{"formula": "In2O(PO4)", "sg": "P-1", "xc": "r²SCAN", "mean Bader basin volume (In) [Å³]": 14.4, "mean Bader basin volume (P) [Å³]": 2.8, "mean Bader basin volume (O) [Å³]": 13.7}
{"formula": "BiY4Zn", "sg": "F-43m, cubic", "xc": "r²SCAN", "net moment [μB per atom]": 0.24}
{"formula": "InOTi3", "sg": "Pm-3m, cubic", "xc": "r²SCAN", "mean Bader charge (Ti) [e]": 1.05, "mean Bader charge (In) [e]": -1.58, "mean Bader charge (O) [e]": -1.57}
{"formula": "Ga2In2Sn", "sg": "C2/m, monoclinic", "xc": "r²SCAN", "permittivity at 633 nm (ε1)": -43, "permittivity at 633 nm (ε2)": 25}
{"formula": "LaPY2", "sg": "R-3m, rhombohedral", "xc": "r2SCAN+rVV10", "volume [Å³ per atom]": 30.9}
{"formula": "Cd2HgSeTe2", "sg": "Cmc21, orthorhombic", "xc": "GW (G0W0 from r2SCAN)", "computed least direct gap [eV]": 1.04, "quasiparticle weight at valence top": 0.73, "quasiparticle weight at conduction bottom": 0.76, "computed band gap with spin-orbit coupling [eV]": 0.85, "computed least direct gap with spin-orbit coupling [eV]": 0.85}
{"formula": "Ga7La2Pt", "sg": "P-4m2, tetragonal", "xc": "r²SCAN", "colour CIELAB (L*)": 83, "colour CIELAB (a*)": 0.00, "colour CIELAB (b*)": 4, "colour CIELAB (C*)": 4}
{"formula": "V3Ge5", "sg": "Pnna", "xc": "r²SCAN", "mean Bader charge (V) [e]": 0.94, "mean Bader charge (Ge) [e]": -0.57}
{"formula": "Ba2AlSn2F11", "sg": "P32", "xc": "r²SCAN", "electrons per atom (filled shells, Sn 5p)": 0.9, "band centre from the valence band top (filled shells, Sn 5p) [eV]": -3.25, "electrons per atom (filled shells, F 2p)": 5.7, "band centre from the valence band top (filled shells, F 2p) [eV]": -3.65}
{"formula": "AlNi", "sg": "Pmmn, orthorhombic", "xc": "r²SCAN", "states at the Fermi level [per eV per atom]": 0.45}
{"formula": "CoF12Os2", "sg": "P-1, triclinic", "xc": "r2SCAN+U+rVV10", "mean Bader charge (Co) [e]": 1.60, "mean Bader charge (Os) [e]": 2.75, "mean Bader charge (F) [e]": -0.59}
{"formula": "HfSZr", "sg": "C2/m, monoclinic", "xc": "r²SCAN", "states at the Fermi level per eV per atom of its element (Hf 5d)": 0.33, "states at the Fermi level per eV per atom of its element (Zr 4d)": 0.41, "states at the Fermi level per eV per atom of its element (S 3p)": 0.025}
{"formula": "AuPd5Pt2", "sg": "C2/m, monoclinic", "xc": "r²SCAN", "nearest neighbours (Pd–Pt) [Å]": 2.70, "nearest neighbours (Pd–Pd) [Å]": 2.72, "nearest neighbours (Pd–Au) [Å]": 2.74}
{"formula": "C9H14O2", "sg": "P21", "xc": "r2SCAN+rVV10", "mean Bader charge (C) [e]": 0.17, "mean Bader charge (H) [e]": 0.06, "mean Bader charge (O) [e]": -1.21}
{"formula": "Ag2MgZn", "sg": "Fm-3m, cubic", "xc": "r²SCAN", "volume [Å³ per atom]": 16.6, "expt.": "volume = 16.78 Å³/atom (diffraction)"}
{"formula": "V3W2", "sg": "C2/m", "xc": "r²SCAN", "bulk modulus [GPa]": 242}